Calculated properties

r2SCAN+U gives Al₂VO₅ (#63) (remark: without LO-TO splitting) a maximum zone-center phonon frequency (no LO-TO splitting) of 911 cm^-1.
r²SCAN gives LiLa2FeO6 (R-3) (remark: without LO-TO splitting) a maximum zone-center phonon frequency (no LO-TO splitting) of 699 cm^-1.
r2SCANh predicts that ZrMoO₅ (#62) (remark: without LO-TO splitting) has a maximum zone-center phonon frequency (no LO-TO splitting) of 996 cm^-1.
r2SCAN+rVV10 predicts that Ag2CdSiSeS3 (Cm) (remark: without LO-TO splitting) has a maximum zone-center phonon frequency (no LO-TO splitting) of 507 cm^-1.
r2SCANh predicts that NaGaTeO₅ (#15) (remark: without LO-TO splitting) has a maximum zone-center phonon frequency (no LO-TO splitting) of 872 cm^-1.
r2SCANh predicts that monoclinic AlNbO₄ (#12) (remark: without LO-TO splitting) has a maximum zone-center phonon frequency (no LO-TO splitting) of 950 cm^-1.
r²SCAN gives BiNbO₄ (#2) (remark: without LO-TO splitting) a maximum zone-center phonon frequency (no LO-TO splitting) of 885 cm^-1. In experiments on it, the highest zone-centre phonon is 900 cm⁻¹ (powder, Raman scattering at room temperature).
r2SCANh predicts that Zr₃TiGe₄O₁₂ (#6) (remark: without LO-TO splitting) has a maximum zone-center phonon frequency (no LO-TO splitting) of 789 cm^-1.
r²SCAN gives CaIn₂O₄ (#227) (remark: without LO-TO splitting) a maximum zone-center phonon frequency (no LO-TO splitting) of 598 cm^-1.
r²SCAN gives PbNi2V2O8 (I41cd) (remark: without LO-TO splitting) a maximum zone-center phonon frequency (no LO-TO splitting) of 890 cm^-1.
r2SCAN+U predicts that MnUO₄ (#74) (remark: without LO-TO splitting) has a maximum zone-center phonon frequency (no LO-TO splitting) of 704 cm^-1.
r2SCANh gives ZnIn2SnP4 (I-42m) (remark: without LO-TO splitting) a maximum zone-center phonon frequency (no LO-TO splitting) of 360 cm^-1.
r2SCANh gives Be3N2 (P63/mmc) (remark: without LO-TO splitting) a maximum zone-center phonon frequency (no LO-TO splitting) of 1135 cm^-1.
r²SCAN gives Cs2Hf(BO3)2 (R-3m) (remark: without LO-TO splitting) a maximum zone-center phonon frequency (no LO-TO splitting) of 1204 cm^-1.
r2SCANh predicts that rutile GeO₂ (remark: without LO-TO splitting) has a maximum zone-center phonon frequency (no LO-TO splitting) of 877 cm^-1. As measured, GeO2 (P42/mnm) has a highest zone-centre phonon of 870 cm⁻¹ (rutile, single crystal, nonpolarized backscattering Raman).
r2SCAN+U predicts that AlVO4 (P-1) (remark: without LO-TO splitting) has a maximum zone-center phonon frequency (no LO-TO splitting) of 1057 cm^-1.